Computed values

[r2SCAN+D3(BJ)] ordered CdS0.4Se0.6(100) slab (space group #119), 8.5 Å film: conduction band minimum below the vacuum level = 4.18 eV
[HSEsol] Zr2TiRuN4 (space group P21/m): calculated band gap = 0.00 eV
[PET-OMAD-S (machine-learned potential)] RhAsTe (space group P213): Voigt–Reuss–Hill shear modulus = 65.89 GPa, E_Hill = 167.6 GPa, elastic constant C11 = 235.2 GPa, elastic constant C12 = 66.34 GPa, elastic constant C44 = 55.78 GPa, ν_VRH = 0.272
[DFT (PBEsol)] MnRuIrGe(110) slab (space group #216), 6.3 Å film: mean density of states in a window of roughly ±0.2 eV centred on E_F = 0.768 states/eV per atom, spin polarisation near the Fermi level = 19.97 %, maximum spin magnetic moment on a single atom = 3.487 μ_B
[r2SCAN meta-GGA] Ni6AuCu2Sn3 (space group #139), neutral vacancy on the Ni sublattice (8-fold site), 24-atom cell: mean radial displacement of the defect's first coordination shell (positive outward) = -0.086 angstrom, maximum host-atom displacement Δr_max = 0.127 angstrom
[HSE06 hybrid DFT] Mn2Co3Ni3 (space group #99) (remark: doubtful: the cell isn't fully relaxed): mean density of states in a window of roughly ±0.4 eV centred on E_F = 0.241 states/eV per atom, spin polarisation near the Fermi level = -20.93 %, maximum spin magnetic moment on a single atom = 3.935 μ_B
[HSE06 hybrid DFT] TlIn4I5 (space group #166), neutral vacancy on the I sublattice (site 3 of 3), 30-atom cell, from the pure elements (remark: doubtful: it includes the strain energy of another functional's geometry): E_form = 2.79 eV
[DFT (PBEsol)] C40 niobium disilicide (space group #181): calculated band gap = 0.00 eV [experiment: band gap = 0 eV (a metal, no gap)]
[DFT (PBEsol)] ordered Hf0.5Zr0.5WC2(010) slab (space group #12), 6.3 Å film: surface energy γ = 3.18 J/m2
[r2SCAN meta-GGA] Ta3WRu2, film, in (101) orientation,, about 9 Å thick ({310} on the underlying cubic axes): WF = 4.28 eV
[r2SCAN+rVV10] ordered GaP0.75Sb0.25 (space group #121), P-site Si (site 2 of 2), 1 in 12 (remark: doubtful): net spin magnetic moment per cell = 0.303 μ_B, maximum spin magnetic moment on a single atom = 0.066 μ_B
[N12-SX] Sc6TeO12(11-20) slab (space group #148), 9.2 Å film: conduction band minimum below the vacuum level = 1.52 eV